First-principles data

compound, space group, case, method, remark, highest optical phonon frequency at Γ [1/cm], experimental value
AlBNAs, "P3m1, no. 156", -, rev-vdW-DF2, without LO-TO splitting, 1068, -
antifluorite Na2Te, -, uniaxial strain ε = +0.8% along [111], PW91, without LO-TO splitting, 157, -
Hg3S2Se, "P31m, no. 157", -, Stillinger-Weber (force field), without LO-TO splitting, 343, -
PbYPI2, "P-6m2, no. 187", -, PBE+D3(BJ), without LO-TO splitting, 346, -
cubic ScN, -, +3.38% [110]/[001] shear strain, r2SCAN, without LO-TO splitting, 307, "ScN (Fm-3m): highest zone-centre phonon 340.7 cm⁻¹ (film, spectroscopic ellipsometry)"
ordered Sc0.5In0.5N, "R-3m, no. 166", -, PET-OMat-S+D3(BJ) (machine-learned potential), without LO-TO splitting, 567, -
wurtzite AlP, P63mc, -1% biaxial strain in the (0001) plane, r2SCAN, without LO-TO splitting, 449, -
ordered Ga0.5Al1.5O3, "R-3, no. 148", -2% (0001) biaxial strain, PBEsol, without LO-TO splitting, 737, -
ordered Ge0.875Si0.125, "P3m1, no. 156", -, SevenNet-0 (machine-learned potential), without LO-TO splitting, 313, -
wurtzite AlN, P63mc, -, r²SCAN+D3(BJ)-ATM, without LO-TO splitting, 745, "AlN (F-43m): highest zone-centre phonon 646 cm⁻¹ (film, infrared spectroscopic ellipsometry)"
ScSr2NbO6, P4/mmm, -, r2SCAN, without LO-TO splitting, 794, -
ZrO2, "P42/nmc, no. 137", +1.5% [001]/[100] shear strain, PET-OMat-S (machine-learned potential), without LO-TO splitting, 622, "unstrained ZrO2 (tetragonal, P42/nmc): highest zone-centre phonon 648 cm⁻¹ (powder, Raman spectroscopy)"
AlB2N3, "Imm2, no. 44", -, PBE, without LO-TO splitting, 928, -
Zn3Pb3S5Se, "P3m1, no. 156", -, MACE-MPA-0 (machine-learned potential), without LO-TO splitting, 276, -
ordered Sn0.5Ge0.5Te, "Cm, no. 8", -, MACE-MPA-0 (machine-learned potential), without LO-TO splitting, 152, -
TiScH4, "R-3m, no. 166", -, PET-MAD-S 1.6 (machine-learned potential), without LO-TO splitting, 1367, -